Calculated properties

formula, symmetry, case, theory, remark, result, measured
ZrWO5, I4mm, -, r²SCAN, -, mean atomic volume 20 Å^3/atom, -
Ir3Ni2Ge2Si3, Cmmm, -, PET-OMat-S (machine-learned potential), doubtful: it includes the strain energy of another functional's geometry, ΔHf -0.3 eV atom⁻¹, -
SnSiO4, Cc, +1.2% uniaxial strain parallel to [010], PBEsol, -, calculated energy band gap 3.0 eV, -
Si5Ge3, P-43m, -0.75% uniaxial strain parallel to [110], GFN1-xTB (tight binding), -, strain energy per atom 0.454 meV per atom; applied uniaxial stress (σ > 0 for tension) -0.847 GPa, -
hexagonal nickel selenide, -, "(11-20)-plane biaxial strain: +2%, cell clamped out of plane", PET-MAD-S 1.6 (machine-learned potential), -, strain energy per atom 8.554 meV per atom; mean in-plane stress (negative in compression) 4.266 GPa, -
Sn3S5Se, P3m1, +1% uniaxial strain parallel to [11-20], PBE0@PBE, -, calculated direct band gap 2.562 eV, -
tungsten digermanide, I4/mmm, -, PBE+SOC, -, electronic DOS in a window of about ±0.2 eV centered on the Fermi energy 0.278 states/eV per atom; ⟨vF⟩ 4.486 10⁵ m/s, -
antifluorite Li2Te, Fm-3m, -, MS2, -, mean atomic volume 23 Å^3/atom, volume = 22.93 Å³/atom (diffraction)
zinc-blende boron phosphide, -, -, PBEsol, -, ⟨ε∞⟩ 9.305; direction-averaged n(0) 3.050; signed birefringence (nε − nω) 0.000, "electronic permittivity = 8.2 (zinc-blende), refractive index = 3.25 (at 589 nm)"
LuAgS2, I41/amd, "(100) biaxial strain, ε = -1.6%", PBEsol, -, reciprocal of the direction-averaged inverse hole effective mass 0.421 m_e; strain energy per atom 4.433 meV per atom; mean in-plane stress (negative in compression) -2.299 GPa, -
TlBi2, P6/mmm, -, r²SCAN, doubtful, ⟨vF⟩ 10.67 10⁵ m/s, -
Zr2MnCoSe2, R3m, "(0001) biaxial strain, ε = -1%", PBE, -, (0001) out-of-plane strain 0.999 %, -